Volume: calculated and measured

YMnGe (Pnma): calculated: r2SCAN 20.02 Å³/atom; r2SCAN+rVV10 19.79 Å³/atom; PBE 19.39 Å³/atom | experiment: 19.69 Å³/atom (diffraction)
Rb2Mn2(SO4)3 langbeinite: calculated: r2SCAN+U 14.09 Å³/atom | experiment: 14.02 Å³/atom (294 K, diffraction)
Cr(N2H5)2(SO4)2 (P-1): calculated: r2SCAN+rVV10 8.51 Å³/atom | experiment: 8.71 Å³/atom (100 K, diffraction)
NaYS2 (R-3m): calculated: HSEsol 22.09 Å³/atom; HSE06 22.64 Å³/atom; PBEsol 22.08 Å³/atom | experiment: 22.49 Å³/atom (302 K, diffraction)